When tantalum at the vanadium position in VZr3C4 (Pm-3m, #221) (1 out of 4) is calculated with PBEsol, the DOS within ~0.4 eV of EF is 0.345 states/eV per atom.
When substitutional nickel in Mn (Fm-3m, #225) (1 out of 27) is calculated with WC (remark: doubtful), the DOS within ~0.4 eV of EF is 1.419 states/eV per atom.
When Ga2PN (C2/m, #12) is calculated with PBEsol (remark: doubtful: it relaxed to a cell whose proportions differ from the given one's by over 8%), the DOS within ~0.4 eV of EF is 0.076 states/eV per atom and the excess enthalpy over a mechanical mixture of R-3m GaP and R-3m GaN is -23.23 meV atom⁻¹.
We ran r2SCAN on WSiC2 (P3m1) and found that its DOS within ~0.4 eV of EF is 0.355 states/eV per atom.
When phosphorus at the selenium position (site 1 of 3) in MoW3Se3Te5 (Pm, #6) (1 out of 6) is calculated with optB88-vdW, the DOS within ~0.4 eV of EF is 0.319 states/eV per atom.
When a neutral hydrogen interstitial in Si5C2Ge3 (R3m, #160) (periodic cell with 30 atoms) is calculated with rev-vdW-DF2, the DOS within ~0.4 eV of EF is 0.141 states/eV per atom.
When Li (Im-3m) is measured, the plasma energy is 6.4 eV (Drude fit to optical data). When Li (Cmcm, #63) is calculated with PBE, the DOS within ~0.4 eV of EF is 0.469 states/eV per atom, the ħω_p (directional average) is 6.492 eV and the ρ0λ averaged over transport directions is 9.665 10⁻¹⁶ Ω m².
When hafnium at the scandium position in Ga2Sc2Li (P4/mbm, #127) (1 out of 12) is calculated with rev-vdW-DF2, the DOS within ~0.4 eV of EF is 0.733 states/eV per atom.
When a neutral In interstitial in Na3AgIn2 (Fd-3m) (24-atom cell) is calculated with PBEsol, the DOS within ~0.4 eV of EF is 0.345 states/eV per atom.
When a neutral silver-site vacancy in AgW3 (P2/m, #10) (periodic cell with 24 atoms) is calculated with PBEsol, the DOS within ~0.4 eV of EF is 0.691 states/eV per atom.
We ran TPSS on Re3VZrHf (P6_3mc, #186) and found that its DOS within ~0.4 eV of EF is 0.775 states/eV per atom.
We ran PBE on B substituting for Al (site 3 of 3) in CoAg2Al3 (P3m1) (1 in 12) and found that its DOS within ~0.4 eV of EF is 0.476 states/eV per atom, its near-EF spin polarization is -3.81 %, its net spin magnetization integrated over the cell is 0.349 Bohr magnetons and its highest spin moment of any atom is 0.178 Bohr magnetons.
When iron at the cobalt position (site 3 of 3) in Ni3Co4Mn (P-4m2, #115) (25% Fe-doped) is calculated with SCAN, the DOS within ~0.4 eV of EF is 0.779 states/eV per atom, the near-EF spin polarization is -55.90 %, the net spin magnetization integrated over the cell is 13.21 Bohr magnetons and the highest spin moment of any atom is 3.442 Bohr magnetons.
When tin at the tungsten position (next to 3 Ge and 7 Si) in Mo2W2Ge3Si5 (Amm2, #38) (25% Sn-doped) is calculated with PBEsol, the DOS within ~0.4 eV of EF is 0.358 states/eV per atom.
When rock-salt TiN (Fm-3m) is calculated with LDA, the DOS within ~0.4 eV of EF is 0.429 states/eV per atom.
We ran PBE+D3(BJ) on neutral selenium on the tungsten site in WNbS3Se (P3m1, #156) (periodic cell with 24 atoms) and found that its DOS within ~0.4 eV of EF is 0.505 states/eV per atom.
When SnGeSiC (Pmn2_1, #31) is calculated with PBEsol, the DOS within ~0.4 eV of EF is 0.290 states/eV per atom and the excess enthalpy over a mechanical mixture of Pmn21 Ge2SiC and Pmn21 Sn2SiC is -17.77 meV atom⁻¹.
When a neutral carbon interstitial in fcc Au (periodic cell with 27 atoms) is calculated with PBE (remark: doubtful: the k-mesh, or the interpolation on it, may be too coarse), the DOS within ~0.4 eV of EF is 0.344 states/eV per atom.
We ran PBEsol on a neutral La vacancy in LaCu2 (P6/mmm) (36-atom cell) and found that its DOS within ~0.4 eV of EF is 0.645 states/eV per atom.
When selenium at the bismuth position (next to 3 Ga and 1 In) in Bi2GaIn (R3m, #160) (25% Se-doped) is calculated with PBEsol, the DOS within ~0.4 eV of EF is 0.239 states/eV per atom.
We ran PBEsol on AuPt (P4/mmm, #123) (remark: doubtful) and found that its DOS within ~0.4 eV of EF is 0.803 states/eV per atom.
We ran PBE on Si2CGe (P-4m2, #115) and found that its DOS within ~0.4 eV of EF is 0.148 states/eV per atom.
We ran LDA on Ni4ZrAs2 (P4_2/mnm, #136) and found that its DOS within ~0.4 eV of EF is 0.730 states/eV per atom.
When Al3Pd4Ge (R3, #146) is calculated with r2SCAN (remark: doubtful), the DOS within ~0.4 eV of EF is 0.209 states/eV per atom.